Crystal & Symmetry & System & Method & Remark & Result & expt. \\
\hline
tetragonal rubidium cadmium arsenide (RbCdAs) & P4/nmm & - & r2SCANh & - & calculated minimum direct energy gap 1.051 eV & - \\
tetragonal magnesium telluride (MgTe) & P4$_2$/mnm & - & HSE06 & - & cell volume per atom 35 Å^3/atom & MgTe (P63mc): volume 32.42 Å³/atom (diffraction) \\
orthorhombic scandium yttrium nitride (Sc$_2$YN$_3$) & Immm & - & PBEsol & - & calculated band gap E$_g$ 0.0 eV & - \\
monoclinic cesium rubidium indium chloride (CsRb$_2$InCl$_4$) & P2/m & - & PBEsol & - & θ$_D$ from elastic constants 152.8 K & - \\
HfNbO4 & I-4m2 & at 12 GPa & SCAN & - & average DOS within approximately ±0.2 eV of the Fermi level 0.704 states/eV per atom & - \\
tetragonal TaGeP & P4/nmm & - & HISS & - & average DOS within approximately ±0.2 eV of the Fermi level 0.118 states/eV per atom & - \\
monoclinic Zn$_6$Te$_5$S & Cm & +2% (001) biaxial strain, out-of-plane dimension fixed & PET-MAD-S 1.6+D3(BJ) (machine-learned potential) & without LO-TO splitting & maximum zone-center phonon frequency (no LO-TO splitting) 270 cm-1 & - \\
cubic platinum lithium silver antimonide (PtLiAgSb) & F$\bar{4}$3m & - & HISS+SOC & - & average DOS within approximately ±0.2 eV of the Fermi level 0.258 states/eV per atom; Fermi velocity averaged over the Fermi surface 9.316 10⁵ m/s & - \\
BeCd5S4Se2 & Cm & - & PBEsol & - & bulk modulus B$_0$ 60 GPa & - \\
2H-TaS$_2$ & P6$_3$/mmc & - & r2SCAN+D3(BJ) & - & lowest zone-center optical phonon frequency (negative if imaginary) 25.62 cm-1 & - \\
zincblende MgSe & - & (110) biaxial strain, ε = -2.25% & PBEsol & - & strain energy 6.049 meV/atom; mean biaxial stress (tension positive) -1.590 GPa & - \\
trigonal TaSnSSe$_3$ & P3m1 & +4.5% [11$\bar{2}$0]/[1$\bar{1}$00] shear strain & rev-vdW-DF2 & - & average DOS within approximately ±0.2 eV of the Fermi level 0.382 states/eV per atom; strain energy 6.873 meV/atom; tangential stress 2.023 GPa & - \\
Ba4ZnIn & P4/mmm & on the lattice of Sr4ZnIn & PBEsol & - & average DOS within approximately ±0.2 eV of the Fermi level 0.862 states/eV per atom; isotropically averaged Drude plasma energy 2.997 eV; intraband plasma frequency ω$_p$ (E ∥ ab) 3.534 eV; free-carrier plasma energy in the c direction 1.402 eV; ρ$_{0λ}$ averaged over transport directions 23.72 10⁻¹⁶ Ω m²; (ρλ)_ab 17.45 10⁻¹⁶ Ω m² & - \\
tetragonal Ca-La-Ir-Ru compound Ca$_4$La$_4$IrRu & I4/mmm & (001) biaxial strain, ε = -1% & r2SCAN & - & unit cell dimension a 7.784 Å; c-axis lattice parameter 11.93 Å; ρ 4.638 g/cm^3; mean nearest-neighbour distance 3.005 Å; min. Ru–1NN distance 2.714 Å; distance from Ru to its farthest first-shell neighbor 3.011 Å & - \\
TaTiMo2 & Cmmm & - & HISS & - & average DOS within approximately ±0.2 eV of the Fermi level 0.834 states/eV per atom; Fermi velocity averaged over the Fermi surface 4.439 10⁵ m/s & - \\
monoclinic cadmium lead bismuth arsenide (Cd$_2$Pb$_2$BiAs$_3$) & C2 & - & HSE06 & - & formation energy per atom 0.0 eV atom⁻¹ & - \\